DFT results

Task: estimate the r²SCAN result for the (110) surface of B2 ScRu (space group Pm-3m) (13.6 Å film).
Answer: calculated band-gap energy 0.00 eV

Q: What does PBE0@PBE give for a neutral O vacancy (next to 1 Ge) in Zr2GeSiO8 (space group I-4) (24-atom cell)?
A: The calculated maximum gap around the Fermi energy is 4.932 eV and the calculated HOMO-LUMO energy gap ΔEHL is 4.932 eV.

Q: What does GGA-PBEsol give for the (001) surface of MnCu5 (space group P2/m) (19.0 Å film) (remark: doubtful: it includes the strain energy of another functional's geometry)?
A: The surface energy σ is 1.90 J/m2.

Task: estimate the GGA-PBEsol result for GeN4Si2 (space group R3m) (remark: doubtful: it includes the strain energy of another functional's geometry).
Answer: formation energy per atom -0.76 eV/atom

Task: estimate the GGA-PBEsol result for half-Heusler FeSbV.
Answer: unit-cell edge length a 5.727 Å, density 8.081 g/cm^3, average distance from each atom to its closest neighbor 2.480 Å and min. internuclear distance 2.480 Å
Experimentally, FeSbV (F-43m) has a = 5.82 Å (powder).

Task: estimate the PBE+D3(BJ) result for a 2D slab of vanadium trichloride (VCl3) (space group R-3) (1-layer).
Answer: average distance from each atom to its closest neighbor 2.371 Å, thickness between the outermost atoms 2.735 Å and unit-cell edge length a 5.940 Å

Q: What does GGA-PBE give for the HfNTi (100) surface (space group Pmn21) (6.3 Å slab)?
A: The average distance from each atom to its closest neighbor is 2.040 Å, the extent of the slab's atomic coordinates along the surface normal is 4.626 Å and the min. internuclear distance is 1.910 Å.

Task: estimate the LDA result for a neutral C vacancy (site 1 of 4) in MoSi3C4 (space group P3m1) (32-atom cell) (remark: doubtful: the average over energy may be far from the value at the Fermi level itself, and can even change the other way).
Answer: electronic density of states near the Fermi level (within about 0.4 eV) 0.322 states/eV per atom

Task: estimate the LDA result for the AlMn3 (110) surface (space group Fm-3m) (4.0 Å slab) (remark: not the ground state; doubtful).
Answer: work function 4.81 eV

Q: What does GGA-PBE give for LaOS (space group Cmce)?
A: The unit-cell edge length a is 13.34 Å, the unit-cell edge length b is 5.958 Å, the unit cell dimension c is 5.953 Å, the density is 5.249 g/cm^3, the average distance from each atom to its closest neighbor is 2.304 Å and the min. internuclear distance is 2.119 Å.
Experimentally, it has a = 13.215, b = 5.943, c = 5.938 Å (diffraction, on the paper's own axes).

Task: estimate the GGA-PBE result for the (100) surface of Cd4ZnTe5 (space group Imm2) (4.6 Å film).
Answer: ionization potential 5.41 eV

Q: What does GGA-PBE give for ordered Na0.5Li0.5Sc2AuO4 (space group P-1)?
A: The density is 5.427 g/cm^3, the average distance from each atom to its closest neighbor is 2.032 Å, the unit-cell edge length a is 6.403 Å, the unit-cell edge length b is 6.487 Å, the unit cell dimension c is 6.494 Å and the mean nearest-neighbour (NN) distance of sodium for a coordination number of 2 is 2.124 Å.

Task: estimate the GGA-PBE result for the hcp zinc metal (10-10) surface (space group P63/mmc) (13.7 Å slab).
Answer: surface energy σ 0.67 J/m2
When Zn (P63/mmc) is measured, the mean surface energy is 0.83 J/m² (solid at melting point).

Q: What does GGA-PBEsol give for B substituting for Si (site 1 of 2) in GeSi3O8 (space group Cmmm) (1 in 6)?
A: The unit-cell edge length a is 6.041 Å, the unit-cell edge length b is 6.006 Å, the unit cell dimension c is 5.437 Å, the average distance from the dopant site to its 6 nearest neighbors is 1.829 Å and the relative change in mean atomic volume is -0.219 %.

Task: estimate the HSEsol result for Pb substituting for Ga in InGaSSe (space group P-6m2) (12.5% Pb) (remark: doubtful).
Answer: net spin magnetic moment per cell 0.000 μB and largest atomic spin magnetic moment 0.000 μB

Q: What does GGA-PBE give for NaLi2AgCl4 (space group R3m)?
A: The calculated band-gap energy is 3.18 eV.

Task: estimate the optB88-vdW result for PtPdTe2Se2 (space group Pm).
Answer: lowest Γ-point phonon frequency excluding acoustic modes (imaginary reported as negative) 77.52 1/cm

Task: estimate the GGA-PBE result for ordered Zr0.5Ti0.5O (space group P321).
Answer: calculated band-gap energy 0.00 eV

Q: What does PBE0@PBE give for CdPbTe2 (space group R3m)?
A: The calculated direct gap Eg,dir is 1.438 eV.

Q: What does GGA-PBE give for a neutral Nb vacancy in a sheet of niobium(IV) sulfide (NbS2) (periodic cell with 36 atoms)?
A: The thickness between the outermost atoms is 3.323 Å, the average outward breathing displacement of the defect's nearest neighbours is 0.192 Å and the max. displacement of host atoms is 0.194 Å.

Q: What does LDA give for a (100) film of HfTiGeSi3 (about 9 Å thick (on the ordered crystal's own axes), with Sn for the outermost Ge)?
A: The work function is 4.30 eV.

Q: What does rev-vdW-DF2 give for Hf2Se6Ti (space group C2/m)?
A: The atomic volume is 23.8 A^3/atom.

Task: estimate the rVV10 result for a Cu dopant on a Mn site in FeH4MnO4 (space group P2/m) (1/4 substitution) (remark: not the ground state).
Answer: net spin magnetic moment per cell 32 μB and largest atomic spin magnetic moment 4.177 μB

Task: estimate the GGA-PBE result for a 2D slab of ordered Hf0.75Zr0.25Se2.
Answer: hole eff. mass (directional harmonic avg.) 0.180 m_0